Simulation summary

When magnetite (triiron tetraoxide) (uniaxial [001] strain of -3%) is calculated with GGA-PBEsol, the calculated E_gap is 0.00 eV.
We ran HSE on the Sr-Pt-Ga compound SrPt2Ga3 [P6/mmm] and found that its calculated E_gap is 0.00 eV.
In the lab, unstrained Sb2S3 (stibnite, Pnma) shows a band gap of 1.72 eV. When stibnite diantimony trisulfide [Pnma] (+4.5% equibiaxial strain in (001), other strain components zero) is calculated with HSE06+D3(BJ), the calculated E_gap is 1.74 eV.
When the Ti-Mo compound Ti4Mo [I4/m] is calculated with r²SCAN, the calculated E_gap is 0.00 eV.
When Li2H6PtO6 [P-3] is calculated with HSE06+D3, the calculated E_gap is 4.60 eV.
When LaZrCu2Sb2 (lanthanum zirconium copper antimonide) [P-3m1] is calculated with r²SCAN, the calculated E_gap is 0.00 eV.
When Ti6N [P-31m] (+0.5% biaxial strain in the (0001) plane) is calculated with WC, the calculated E_gap is 0.00 eV.
When Cu10InSn [C2/m] (-1.6% biaxial strain in the (010) plane) is calculated with r²SCAN+SOC, the calculated E_gap is 0.00 eV.
Experimentally, BaS3 (P-421m) has a band gap of 2.51 eV (nanostructure, diffuse reflectance). When barium trisulfide [Aea2] is calculated with HSE, the calculated E_gap is 2.24 eV.
We ran LDA (VWN) on the Zr-Ta-Ir-Rh compound Zr6Ta3IrRh2 [Cmmm] and found that its calculated E_gap is 0.00 eV.
We ran AM05+U on MnSbO2I [P21/m] (on the lattice of CdSbO2I) and found that its calculated E_gap is 2.20 eV.
We ran r²SCAN+SOC on ilmenite-type zinc metagermanate [R-3] (-2.4% isotropic strain within the (0001) plane) and found that its calculated E_gap is 3.51 eV.
When scheelite-type barium tungsten oxide is calculated with DFT-LDA, the calculated E_gap is 4.55 eV.
We ran mBEEF on the Ta-Ti-W-Mo compound TaTiWMo [F-43m] and found that its calculated E_gap is 0.00 eV.
When Ti4RuPd [P4/mmm] (-3% biaxial strain in the (001) plane) is calculated with HISS, the calculated E_gap is 0.00 eV.
When palladium(IV) oxide [R-3m] (constrained to the NiO2 lattice) is calculated with DD-RSH-CAM, the calculated E_gap is 3.75 eV.
In experiments on unstrained MnPt (P4/mmm), the band gap is 0 eV (metallic, no gap). When L10 MnPt (+1.6% uniaxial deformation along [001], cell otherwise fixed) is calculated with GGA-PBEsol, the calculated E_gap is 0.00 eV.
When the Ti-Pd-Al compound Ti2PdAl8 [P4/mmm] is calculated with HSE, the calculated E_gap is 0.00 eV.
When Cd2Zn3S2Se3 [Imm2] is calculated with r²SCAN+rVV10, the calculated E_gap is 1.43 eV.
We ran vdW-DF2 on the Y-Cu-In compound YCuIn [C2/m] and found that its calculated E_gap is 0.00 eV.
We ran HSEsol on Ta2MoSi (tantalum molybdenum silicide) [Ama2] and found that its calculated E_gap is 0.00 eV.
When MgTlBiCl6 (magnesium thallium bismuth chloride) [P312] (-1.2% isotropic strain within the (11-20) plane) is calculated with HSE, the calculated E_gap is 4.56 eV.
We ran HISS on MoS4Te4W3 [P3m1] (-2% isotropic strain within the (0001) plane) and found that its calculated E_gap is 0.00 eV.
When unstrained Ba2O6SbSc (Fm-3m) is measured, the band gap is 4.2 eV (powder, diffuse reflectance). When double perovskite Ba2O6SbSc (+2.25% isotropic strain within the (001) plane) is calculated with SCAN, the calculated E_gap is 3.77 eV.
When pyrite-type N2Sn is calculated with HSE, the calculated E_gap is 2.35 eV.
When Sc2GaN3 (scandium gallium nitride) [P-3m1] (-0.5% isotropic strain within the (0001) plane) is calculated with HSE, the calculated E_gap is 1.87 eV.
We ran HSE on Ca2LaTaO6 (calcium lanthanum tantalum oxide) [R-3] (+1.6% equibiaxial strain in (0001), other strain components zero) and found that its calculated E_gap is 4.93 eV.
When AuZnAl4 [I41/amd] (on the lattice of NiZnAl4) is calculated with HSE, the calculated E_gap is 0.00 eV.
In experiments on unstrained MgB2 (P6/mmm), the band gap is 0 eV (a metal, no gap). We ran r²SCAN on AlB2-type MgB2 [P6/mmm] (+3% uniaxial strain along [11-20], other dimensions held) and found that its calculated E_gap is 0.00 eV.
When Ta2Pt [I4/mcm] is calculated with r²SCAN, the calculated E_gap is 0.00 eV.
In experiments on HfS2 (P-3m1), the band gap is 1.96 eV (n-type). We ran HSE06+D3(BJ) on CdI2-type hafnium(IV) sulfide (uniaxial [11-20] strain of +1.5%) and found that its calculated E_gap is 1.85 eV.
We ran HSEsol on Ge2SSe2Te [P3m1] and found that its calculated E_gap is 0.00 eV.